Calculated properties

Within PBEsol, Co2MnNi2W5 (P4/mmm) is found to have a cell volume per atom of 13.0 A^3/atom.

AlIn2N3 (P3m1) was studied in PET-MAD-S 1.6 (machine-learned potential), where its cell volume per atom equals 13.8 A^3/atom.

Cd5S3Se2 (R3m) was studied in PBEsol, where its cell volume per atom equals 26.0 A^3/atom.

Within LDA, beta′-AgZn (Pm-3m) is found to have a cell volume per atom of 14.5 A^3/atom. In experiments on it, the volume is 15.72 Å³/atom (diffraction).

Within SevenNet-0 (machine-learned potential), Ge4PbSn3 (Amm2) is found to have a cell volume per atom of 31.0 A^3/atom.

tetragonal Si2W (I4/mmm) was studied in MACE-MPA-0 (machine-learned potential), where its cell volume per atom equals 13.5 A^3/atom. In the lab, Si2W (I4/mmm) shows a volume of 13.48 Å³/atom (diffraction).

Within PBEsol, rutile WO2 (P42/mnm) (+1.6% biaxial strain in the (001) plane) is found to have a cell volume per atom of 11.3 A^3/atom. In experiments on unstrained WO2 (P21/c), the volume is 11.09 Å³/atom (diffraction).

S3SeSn4 (C2/m) was studied in PBE, where its cell volume per atom equals 25.7 A^3/atom.

Within PBEsol, AlCu2InTe4 (I-4) ([110] axis strained uniaxially by -2.4%) is found to have a cell volume per atom of 27.9 A^3/atom.

ferroelectric orthorhombic O2Zr was studied in PBEsol, where its cell volume per atom equals 11.2 A^3/atom. In experiments on O2Zr (Pca21), the volume is 11.28 Å³/atom (diffraction).

Within PET-OMat-S (machine-learned potential), antiperovskite Sc3InN (Pm-3m) (+0.5% biaxial strain in the (001) plane) is found to have a cell volume per atom of 18.0 A^3/atom. As measured, unstrained Sc3InN (Pm-3m) has a volume of 17.60 Å³/atom (diffraction).

O8SiSn2Zr (P3m1) was studied in rigid-ion Morse (force field), where its cell volume per atom equals 26.5 A^3/atom.